With LDA, we obtain for BaPbTi2O6 (space group No. 99) (1/1 superlattice) an average volume per atom of 12.0 Å3/atom. Calculations on Cs2MnCdBr6 (space group P-3m1) (1 + 1 superlattice) with LDA+U yield a polycrystalline shear modulus in the Voigt-Reuss-Hill approximation of 5.76 GPa, an isotropic Young's modulus in the Voigt–Reuss–Hill (VRH) scheme of 15.81 GPa, a highest phonon frequency at q = 0 for the cell used in the calculation of 212.6 1/cm, a largest local magnetic moment (spin contribution) of 4.605 μ_B and a ν_VRH of 0.372. Calculations on TiCoB3 (space group No. 63) with PBEsol+DMFT yield a maximum dynamically screened moment of a d shell in the paramagnetic state of 0.093 μ_B, a max. d-shell μ_inst of 1.556 μ_B and a quasiparticle mass enhancement 1/Z of 1.198. With PET-OMat-S (machine-learned potential), we obtain for Cu4Ge2TeSSe4 (space group No. 8) (1/1 superlattice) a formation energy of -0.21 eV atom⁻¹. With SOGGA, we obtain for Ti2Co3Ir3 (space group No. 166) (2/2 superlattice) a total magnetic moment per atom of 0.21 μB per atom. Calculations on Ta2MoFe (space group No. 123) with GGA-PBEsol yield an average volume per atom of 15.1 Å3/atom. With HSE06, we obtain for LaDyCo4B2C2 (space group Amm2) (1 + 1 superlattice) (remark: not the ground state) a calculated band-gap energy of 0.00 eV. With HSE06, we obtain for BiSbO4 (bismuth antimonate) (space group No. 88) an average volume per atom of 13.6 Å3/atom. In experiments on BiSbO4 (C2/c), the volume is 12.86 Å³/atom (293 K, diffraction). Calculations on delafossite AgScO2 (space group No. 166) with HSE06 yield a formation energy of -2.40 eV atom⁻¹. With LDA, we obtain for a two-dimensional crystal of Sb2SSe2 a calculated band-gap energy of 0.48 eV. Calculations on Zr2Ir4SnSi (space group C2/m) (2 + 2 superlattice) with GGA-PBEsol yield an average volume per atom of 16.7 Å3/atom. With PET-OMat-S (machine-learned potential), we obtain for Mn2CoNi (space group No. 65) a polycrystalline shear modulus in the Voigt-Reuss-Hill approximation of 114.3 GPa, an isotropic Young's modulus in the Voigt–Reuss–Hill (VRH) scheme of 274.8 GPa, a highest phonon frequency at q = 0 for the cell used in the calculation of 317.1 1/cm, a ν_VRH of 0.202, a polycrystalline longitudinal sound velocity of 5.864 km s⁻¹ and a polycrystalline transverse sound velocity of 3.582 km s⁻¹. Calculations on AlGaSnBi2 (space group No. 123) (2/2 superlattice) with r²SCAN (remark: doubtful: it relaxed to a cell whose proportions differ from the given one's by over 8%) yield a density of states within about 0.4 eV of the Fermi energy of 0.476 states/eV per atom. With r²SCAN, we obtain for TiNi5 (space group No. 65) an average volume per atom of 11.1 Å3/atom. With MS2, we obtain for NaPoSeS (space group No. 13) (2/2 superlattice) (remark: doubtful) a density of states within about 0.4 eV of the Fermi energy of 0.229 states/eV per atom. Calculations on TiNi2Si2 (space group I4/mmm) with MACE-MPA-0 (machine-learned potential) yield a bulk modulus B of 166 GPa. Calculations on Sc2BiSb (space group No. 156) (4/4 superlattice) with MACE-MPA-0 (machine-learned potential) yield an average volume per atom of 26.7 Å3/atom. Calculations on GeSSe (space group No. 12) with PET-OMat-S+D3(BJ) (machine-learned potential) yield an average volume per atom of 27.2 Å3/atom. Calculations on CrFeCoRu (space group No. 119) (1/1 superlattice) with MACE-MPA-0 (machine-learned potential) yield a formation energy of 0.08 eV atom⁻¹. With DD-PBE0, we obtain for fergusonite lutetium tantalate (space group No. 15) a calculated band-gap energy of 6.30 eV. Calculations on MgHfZrIn (space group No. 47) (2/2 superlattice) with r²SCAN yield a Hf–neighbour distance averaged over the 12 closest atoms of 3.115 Å. With GGA-PBEsol, we obtain for KAu2P (space group No. 122) a reciprocal of the direction-averaged inverse hole effective mass of 0.183 m_0. With mBEEF, we obtain for HfNi4Hg (space group No. 216) (remark: doubtful: it includes the strain energy of another functional's geometry) a formation energy of -0.32 eV atom⁻¹. With r²SCAN, we obtain for BaCaPt4Bi2Sb2 (space group No. 11) (2/2 superlattice) a density of states within about 0.4 eV of the Fermi energy of 0.463 states/eV per atom.